DFT results

Within HSEsol, CdCsAs (P-6m2) is found to have an average volume per atom of 33.8 Å³ per atom.
Sn2Cs2S5 (R3) was studied in r2SCAN+rVV10, where its average volume per atom equals 35.7 Å³ per atom.
Within PBE, FeSi4P4 (P1) is found to have a mass per unit volume of 3.35 g/cm³, an E_hull (compound itself excluded from the hull) of -19 meV per atom and an E_coh per atom of 4.42 eV/atom.
CaNi4B (P6/mmm) was studied in PBE, where its K0 equals 136 GPa.
Within PBE, Cu2Os6La6Br3 (P3m1) is found to have a mass per unit volume of 8.36 g/cm³, an E_hull (compound itself excluded from the hull) of 31 meV per atom, an E_coh per atom of 5.72 eV/atom and a total density of states (TDOS) at EF of 0.77 per eV per atom.
Within PBEsol+DMFT at 600 K, Mn2O3 (Ibca) (double counting: following, kelvin: 600) is found to have a magnetic-ion contribution to the states at the poorer edge of that gap of 65 %.
Sb2O3 (Fd-3m) was studied in r2SCAN+D3, where its average volume per atom equals 17.2 Å³ per atom. As measured, it has a volume of 17.10 Å³/atom (diffraction).
Sc4Ba3O9 (R-3m) was studied in r2SCAN, where its average volume per atom equals 14.4 Å³ per atom.